Simulation summary

When GaN (P63mc) is measured, the C33 is 381 GPa (wurtzite, single crystal, GaN substrate), the C44 is 105 GPa (single crystal, 300 K), the Poisson's ratio is 0.18 (single crystal, 298 K), the Vickers hardness is 12 GPa, the longitudinal speed of sound is 8 km/s (wurtzite) and the transverse speed of sound is 4.44 km/s (from the single-crystal elastic constants). Calculations on GaN (gallium nitride) with GGA-PBEsol yield an elastic modulus C33 of 380.8 GPa, an elastic modulus C44 of 91.19 GPa, a Poisson's ratio (Voigt–Reuss–Hill average) of 0.266, an empirical Vickers hardness estimate of 16.15 GPa, a polycrystalline P-wave velocity of 7.404 km s⁻¹ and an isotropic aggregate VS of 4.183 km s⁻¹. Calculations on MnFePt4Al2 intermetallic (R-3m) with GGA-PBE yield a near-Fermi-level density of states (DOS, window half-width ≈ 0.2 eV) of 0.710 states/eV per atom, a spin polarisation in the vicinity of the Fermi level of -42.00 % and a largest atomic spin magnetic moment of 3.663 Bohr magnetons.